Computed values

Na2CoO2F in P-3m1 by r2SCAN → magnetization M 0.00 Bohr magnetons per atom
4H-SnS2 in P63mc by PET-OMAD-S+D3(BJ) (machine-learned potential) → E_form -0.60 eV atom⁻¹; vs observed: SnS2 (P-3m1): formation enthalpy -40 kcal/mol (298 K)
Ga2SeS in R3m, at 3 GPa by HSE06@PBE → theoretical band gap 1.56 eV
cubic SrSnO3 in Pm-3m, at 2.5 GPa by PBEsol → cell volume per atom 13.2 Å^3/atom; vs observed: SrSnO3 (Pnma) at ambient pressure: volume 13.07 Å³/atom (diffraction)
monoclinic Ni4B3 by PBE → a-axis length 6.377 Å, unit cell dimension b 4.894 Å, c-axis lattice parameter 7.847 Å, D_calc 7.414 g/cm3, average distance from each atom to its closest neighbor 1.987 Å, lattice angle β of the conventional cell 102.2 degrees; vs observed: a = 6.428, b = 4.88, c = 7.819 Å (crystal structure refinement, on the paper's own axes), density 7.43 g/cm³ (monoclinic, theoretical density from lattice)
CsCl-type AgZn by PBEsol → density of states N(E) averaged over approximately EF ± 0.2 eV 0.241 states/eV per atom, ⟨vF⟩ 14.14 10⁵ m/s
CO2 in P3221, at 2.5 GPa by PBE (remark: doubtful) → directional harmonic mean hole mass ⟨1/mh*⟩⁻¹ 1.770 m_e
LiInS2 (lithium indium sulfide) in P3m1 by PBEsol → D_calc 3.447 g/cm3, average distance from each atom to its closest neighbor 2.399 Å, a-axis length 3.975 Å, c-axis lattice parameter 6.544 Å, average nearest-neighbor distance at the 4-coordinate S site 2.453 Å; vs observed: LiInS2 (orthorhombic, Pna21): density 3.54 g/cm³
YScSi2O7 in C2, +2.4% (001) biaxial strain by PBEsol → strain-induced change in total energy 9.328 meV atom⁻¹, mean in-plane stress σ∥ (positive = tensile) 5.070 GPa
bcc gold by revPBE → cell volume per atom 18.2 Å^3/atom; vs observed: Au (Fm-3m): volume 16.88 Å³/atom (293 K, diffraction)
BaGeF6 in R-3m, +1.6% biaxial strain in the (0001) plane by PBE → a-axis length 7.617 Å, c-axis lattice parameter 7.161 Å, D_calc 4.485 g/cm3, average distance from each atom to its closest neighbor 1.969 Å, smallest first-neighbour distance of fluorine 1.838 Å, maximum first-shell F–neighbour separation r_max 1.838 Å; vs observed: unstrained BaGeF6 (BaSiF6 type, R-3m): a = 7.3, c = 7.11 Å; unstrained BaGeF6 (R-3m): density 4.56 g/cm³
3R-MoSSe in R3m, +2% uniaxial strain along [11-20] by GFN1-xTB (tight binding) → lowest q = 0 optical phonon frequency ν_opt (minus sign if imaginary) 163.6 cm⁻¹
MoTaN2 in P4/mmm by PET-OMAD-S (machine-learned potential) → second-order elastic constant C44 47.53 GPa, Poisson's ratio (Voigt–Reuss–Hill average) 0.370, vL (polycrystal) 6.064 km s⁻¹, shear sound speed (polycrystalline) 2.752 km s⁻¹, elastic-constant Debye temperature TD 425.7 K
Pb2HfSnO6 in P4/mmm, P = 5 GPa by PBE → cell volume per atom 13.8 Å^3/atom
LuScAl2O6 in P4/mmm by SevenNet-0 (machine-learned potential) → E_form -3.03 eV atom⁻¹
Zn5S2Se2Te in I-4m2 by PET-MAD-S 1.6 (machine-learned potential) → lowest q = 0 optical phonon frequency ν_opt (minus sign if imaginary) 52.61 cm⁻¹
WC-type molybdenum mononitride by PBE → cell volume per atom 10.2 Å^3/atom; vs observed: MoN (P63mc): volume 10.01 Å³/atom (diffraction)
HgZnSSe in R3m, +3% biaxial strain in the (0001) plane by Stillinger-Weber (force field) → cell volume per atom 24.6 Å^3/atom
PbO (lead monoxide), freestanding sheet by rSCAN → valence band maximum below the vacuum level 4.80 eV
Cs2Mg3N2Se in P6/mmm by MACE-MPA-0 (machine-learned potential) → E_form -0.23 eV atom⁻¹
Y2NF2Br in P-6m2, P = 3 GPa by LDA → a-axis length 3.861 Å, c-axis lattice parameter 15.18 Å, D_calc 5.250 g/cm3, average distance from each atom to its closest neighbor 2.331 Å, smallest first-neighbour distance of yttrium 2.229 Å, maximum first-shell Y–neighbour separation r_max 2.285 Å
t-hafnia, +1% (001) biaxial strain by GW (G0W0 from PBE) → theoretical minimum vertical band gap 6.069 eV; vs observed: unstrained HfO2 (monoclinic, P21/c): smallest direct gap 5.61 eV (powder, 300 K, diffuse reflectance)
Al2S3 in Cc by PBEsol (remark: doubtful) → average electron effective mass 0.29 m_e
Pb2In2Se5 in P-3m1, cell parameters taken from Pb2Bi2Se5 by rev-vdW-DF2 → theoretical minimum vertical band gap 0.205 eV
WN (tungsten mononitride) in C2/m by PBEsol → minimum pair distance r_min around W sites 2.069 Å
Mg3ZnO4 in Pmm2 by PBEsol → theoretical band gap 1.79 eV
WMo3N4 in P63mc, +1% biaxial strain in the (0001) plane by r2SCAN → density of states N(E) averaged over approximately EF ± 0.4 eV 0.363 states/eV per atom, strain-induced change in total energy 3.767 meV atom⁻¹, mean in-plane stress σ∥ (positive = tensile) 5.738 GPa
HfWTe8 in P422 by revPBE (remark: doubtful: it includes the strain energy of another functional's geometry) → E_form -0.14 eV atom⁻¹
Hf3N4 in Fd-3m by vdW-DF-cx → cell volume per atom 13.1 Å^3/atom; vs observed: Hf3N4 (I-43d): volume 10.75 Å³/atom (diffraction)
BaAl2ZrO6 in R32 by PBE → D_calc 5.603 g/cm3, average distance from each atom to its closest neighbor 2.017 Å, a-axis length 5.401 Å, c-axis lattice parameter 13.32 Å, average nearest-neighbor distance at the 3-coordinate Ba site 2.517 Å
ZnSnN2 (zinc tin nitride) in R3m by PBE+D3(BJ) → cell volume per atom 13.7 Å^3/atom
Cd3ZnS3Se in Imm2 by PET-OMat-S (machine-learned potential) → Hill-averaged shear modulus GH 20.20 GPa, Young's modulus (Voigt–Reuss–Hill average) 53.83 GPa, highest zone-center phonon frequency of the computed cell 280.0 cm⁻¹, energy per atom referenced to the R3m atomic arrangement 1.388 meV atom⁻¹